PET-OMAD-S (machine-learned potential) gives WRe<sub>3</sub>B<sub>8</sub> (Imm2) a bulk modulus of 317 GPa.

DFT (PBEsol) predicts that a sheet of In3Ga3S2Se4 has a theoretical E<sub>gap</sub> of 1.80 eV.

DFT (PBEsol) predicts that ordered Hf<sub>0.5</sub>Ti<sub>0.5</sub>VSi<sub>4</sub> (Cm) has a mean density of states in a window of roughly ±0.4 eV centred on E<sub>F</sub> of 0.464 states/eV per atom.

DFT (r2SCAN) predicts that orthorhombic molybdenum digermanide has a mean density of states in a window of roughly ±0.4 eV centred on E<sub>F</sub> of 0.126 states/eV per atom.

DFT (PBE) predicts that HfTi<sub>2</sub>C<sub>3</sub> (P-3m1) has a theoretical E<sub>gap</sub> of 0.00 eV.

DFT-LDA gives GeO2 (I41/amd) a lowest zone-center optical phonon frequency (negative if imaginary) of 201.1 cm-1.

DFT (PBEsol) gives TaVO5 (I4mm) (at 10 GPa) a volume per atom of 15.9 A^3/atom. Experiment gives TaVO5 (Pnma) at ambient pressure a volume of 16.19 Å³/atom (diffraction).

vdW-DF-C09 gives CsMnAs<sub>2</sub>Te<sub>7</sub> (C2) a net spin moment of 0.25 μ_B/atom.

HSE06@PBE gives Zn<sub>2</sub>HfSiO<sub>6</sub> (P2<sub>1</sub>/c) a theoretical lowest direct band-gap energy E<sub>dir</sub> of 5.233 eV.

PBE0@PBE predicts that K<sub>2</sub>CaC<sub>2</sub>O<sub>6</sub> (R-3m) (-3% biaxial strain in the (10-10) plane) has a theoretical E<sub>gap</sub> of 7.43 eV.

DFT (PBE) predicts that L12 MnPd3 (Pm-3m) has a volume per atom of 15.1 A^3/atom. Experimentally, MnPd3 (I4/mmm) has a volume of 14.83 Å³/atom (diffraction).

DFT (r2SCAN) predicts that a sheet of SnO has an EA of 2.31 eV.